Calculated properties

body-centered cubic lithium by r2SCAN -> DOS near EF (about ±0.2 eV) 0.438 states/eV per atom, Fermi velocity averaged over the Fermi surface 9.319 10⁵ m/s, G_VRH 4.27 GPa, VRH-averaged elastic modulus E 11.56 GPa, single-crystal elastic constant C11 14.24 GPa, single-crystal elastic constant C12 12.63 GPa; vs observed: shear modulus = 4.24 GPa, Young's modulus = 11.47 GPa (bcc, 83 K), C11 = 13.5 GPa (cubic, single crystal, 298 K, adiabatic), C12 = 11.4 GPa (300 K)
Pd2HgAg (space group C2/m), +2% biaxial strain in the (010) plane by PBE -> N(EF) 0.479 states/eV per atom, Fermi velocity averaged over the Fermi surface 6.199 10⁵ m/s, total energy per atom referenced to zero strain 7.487 meV atom⁻¹, half-trace of the in-plane stress tensor (compression negative) 3.332 GPa
Zn₂SSe (space group P6₃mc) by Stillinger-Weber (force field) -> volume 21.4 Å³/atom
Hf₃P₂S₃ (space group P-62m), (0001) plane strained biaxially by -4.5% by PET-MAD-S 1.6 (machine-learned potential) -> total energy per atom referenced to zero strain 100.9 meV atom⁻¹, half-trace of the in-plane stress tensor (compression negative) -20.46 GPa
Pb₂HfTiO₆ (space group Pmm2) by PBEsol -> lowest optical phonon frequency at Γ (imaginary shown as negative) -45.80 cm^-1, average high-frequency dielectric constant 6.581, isotropically averaged refractive index n(λ → ∞) 2.565
silica (space group Pna2₁), under uniaxial strain of -0.75% in the [001] direction by non-SCC DFTB (tight binding) -> volume 13.8 Å³/atom; vs observed: unstrained SiO2 (P3121): volume = 12.58 Å³/atom (diffraction)
CdZnGa₄O₈ (space group F-43m), under uniaxial strain of +1.2% in the [110] direction by PBEsol -> calculated lowest direct bandgap 1.960 eV
GeZrO₃ (space group Pm-3m) by HSE06 -> calculated lowest direct bandgap 2.851 eV
TaS2, sheet, +1% biaxial strain in its plane by r2SCAN (remark: without LO-TO splitting) -> ω_max(Γ) 396 cm^-1
Y3Co13C2 (space group P6/mmm) by PBE -> volume 12.6 Å³/atom
Al₅PAs₄ (space group Cm) by MACE-MPA-0 (machine-learned potential) -> lowest optical phonon frequency at Γ (imaginary shown as negative) 93.16 cm^-1
simple cubic selenium, P = 4 GPa by PBEsol (remark: doubtful) -> enthalpy relative to the P3221 phase 52.20 meV atom⁻¹
calcium hydride chloride, 2D sheet by PBEsol -> ionization potential (IP) 6.37 eV
anti-CdCl2-type Cs2O (space group R-3m), -1% biaxial strain in the (0001) plane by PBEsol -> volume 33.5 Å³/atom; vs observed: unstrained Cs2O (R-3m): volume = 33.10 Å³/atom (diffraction)
silicon diselenide (space group P6₂22) by PBEsol -> theoretical density 3.280 g/cm³, average distance from each atom to its closest neighbor 2.305 Å, unit-cell edge length a 6.687 Å, unit-cell parameter c 7.295 Å, Se-site bond length averaged over the 2 nearest neighbours 2.305 Å; vs observed: SiSe2 (Ibam): density = 3.65 g/cm³
CoPtPdMn (space group Pmmm) by PET-OMat-S (machine-learned potential) (remark: not the ground state) -> G_VRH 86.23 GPa, VRH-averaged elastic modulus E 214.3 GPa, polycrystalline Poisson's ratio ν (Hill average) 0.243, vL (polycrystal) 4.515 km/s, speed of sound (shear waves, polycrystal) 2.631 km/s, θD^el 361.9 K